DFT results

## monoclinic GeSi2O6 (C2, no. 5), -1% biaxial strain in the (001) plane
PET-MAD-S 1.6 (machine-learned potential) results
V/N: 12.8 Å^3/atom

## tetragonal silver indium tungsten oxide AgInW2O8 (I-4, no. 82)
PBE results
V/N: 12.8 Å^3/atom
observed: AgInW2O8 (P2/c): volume = 12.95 Å³/atom (diffraction)

## rhombohedral MoTeSe (R3m, no. 160), +2% biaxial strain in the (0001) plane
r2SCAN+rVV10 results
V/N: 23.7 Å^3/atom

## HfZr2O6 (Immm), at 7.5 GPa
MACE-MPA-0 (machine-learned potential) results
V/N: 10.9 Å^3/atom

## monoclinic intermetallic Ti2Nb5 (C2/m, no. 12), -2% biaxial strain in the (001) plane
PBE results
V/N: 17.6 Å^3/atom

## hexagonal intermetallic CoCu (P-6m2, no. 187)
PW91 results
V/N: 11.5 Å^3/atom

## Ag2PbGeS4 (I-4)
PET-MAD-S 1.6 (machine-learned potential) results
V/N: 25.3 Å^3/atom

## tetragonal iron nickel oxide FeNiO2 (P4/mmm, no. 123)
PBE results
V/N: 9.8 Å^3/atom

## rock-salt HfC (Fm-3m), +0.5% biaxial strain in the (001) plane
PBE results
V/N: 12.6 Å^3/atom

## trigonal ScBP2 (P-3m1, no. 164), at 5 GPa
r2SCAN results
V/N: 14.5 Å^3/atom

## monoclinic Ni4SiPd3 (Pm, no. 6), spins alternating (010) planes
PBEsol results
V/N: 12.1 Å^3/atom

## ZnLaScO4 (I4mm)
PBEsol results
V/N: 12.5 Å^3/atom

## tetragonal intermetallic W6RhPt (P4/mmm, no. 123), -2% biaxial strain in the (001) plane
PBEsol results
V/N: 15.1 Å^3/atom

## tetragonal YLuP4C4 (P4/m, no. 83)
r2SCAN results
V/N: 15.6 Å^3/atom

## orthorhombic ordered TaW1.5Mo0.5N3 (Amm2, no. 38)
TPSS results
V/N: 10.5 Å^3/atom

## monoclinic intermetallic CoPtNi2 (C2/m, no. 12)
PET-OMat-S (machine-learned potential) results
V/N: 12.2 Å^3/atom

## monoclinic lanthanum scandium oxide La3ScO6 (Cm, no. 8)
PBE results
V/N: 16.8 Å^3/atom

## orthorhombic intermetallic FeCoNi2 (Pmm2, no. 25), -1% uniaxial strain along [001]
PBE results
V/N: 11.1 Å^3/atom

## RuNb2CN2 (C2/m), at 8 GPa
PBE results
V/N: 11.0 Å^3/atom

## famatinite Cu3SbS4 (I-42m), +1% biaxial strain in the (001) plane
r2SCAN results
V/N: 19.5 Å^3/atom
observed: unstrained Cu3SbS4 (I-42m): volume = 19.49 Å³/atom (diffraction)

## AuCu3-type LaPd3
revPBE results
V/N: 19.4 Å^3/atom
observed: volume = 18.85 Å³/atom (diffraction)

## trigonal ordered WS1.75Se0.25 (P3m1, no. 156), -2% uniaxial strain along [11-20]
GFN1-xTB (tight binding) results
remark: doubtful: it relaxed to a cell whose proportions differ from the given one's by over 8%
V/N: 17.0 Å^3/atom

## defect chalcopyrite ZnGa2Te4 (I-4)
PBEsol results
V/N: 29.6 Å^3/atom

## Zn3S2Te (P3m1)
PET-OMAD-S (machine-learned potential) results
V/N: 22.0 Å^3/atom